First-principles data

Q: What does r²SCAN give for RbAu3Sn2 in C2/c?
A: The crystal density is 8.80 g/cm³, the cohesive energy is 3.16 eV atom⁻¹ and the D(EF) is 0.19 per eV per atom.

Task: estimate the r²SCAN result for LiCoO2 in P-1.
Answer: ΔEf -1.66 eV atom⁻¹
Experimentally, LiCoO2 (R-3m) has a formation enthalpy of -678.1 kJ/mol, or -1.757 eV/atom (powder, 298 K, high-temperature oxide melt drop solution calorimetry).

Task: estimate the r²SCAN result for NbCo4Al3Ge in R3m, No. 160.
Answer: maximum local moment m_max 0.91 μB, magnetisation μ0M 0.04 T, abs((N_↑ − N_↓)/(N_↑ + N_↓)) at EF 49 % and energy gain of the FM state over the most stable alternative spin configuration -27 meV per magnetic atom

Task: estimate the PBE+U linear response result for Ag3Cr2F12 in P-3 (transition: Curie).
Answer: Weiss temperature from linear-response exchange parameters -204 K, linear-response magnon bandwidth W 185 meV and linear-response spin-wave stiffness constant 616 meV Å²

Q: What does r²SCAN give for Cs5Au3Sn2 in P-4?
A: The volume per atom is 48.5 A^3/atom.

Q: What does r²SCAN give for plutonium(III) fluoride in P63/mmc, No. 194?
A: The calculated bandgap energy is 1.07 eV.

Task: estimate the r2SCAN+U result for Ba3VO3(BO3) in P21, No. 4.
Answer: crystal density 5.10 g/cm³ and energy relative to competing phases 92 meV per atom

Task: estimate the r2SCAN+U result for NaSrFeF6 in P-31c, No. 163.
Answer: volume per atom 14.9 A^3/atom
Experiment gives NaSrFeF6 (P212121) a volume of 14.51 Å³/atom (diffraction).

Task: estimate the r2SCAN+rVV10 result for Cs3PaSe4 in Pnma, No. 62 (no spin).
Answer: crystal density 4.62 g/cm³ and cohesive energy 3.94 eV atom⁻¹

Task: estimate the GGA-PBE result for ScFe4Al8 in I4/mmm, No. 139.
Answer: calculated bandgap energy 0.00 eV

Q: What does vdW-DF-cx give for NaSmS2 in P-3m1 (remark: 4f moments left out)?
A: The net magnetic moment μ is 0.00 μB per atom.

Q: What does HSE give for Ba2AsI in R-3m, No. 166?
A: The ΔEf is -1.68 eV atom⁻¹.

Q: What does r2SCAN+U give for MnBO3 in P21/c, No. 14?
A: The maximum local moment m_max is 3.45 μB, the magnetisation μ0M is 1.02 T and the energy gain of the FM state over the most stable alternative spin configuration is 10 meV per magnetic atom.

Q: What does r²SCAN give for BeTh3O7 in C2221, No. 20?
A: The ΔEf is -3.88 eV atom⁻¹.

Q: What does r²SCAN give for ThNi2Si in Cmcm, No. 63?
A: The ΔEf is -0.69 eV atom⁻¹.

Q: What does r²SCAN give for Ta6Zn17 in P-3m1, No. 164?
A: The volume per atom is 15.4 A^3/atom.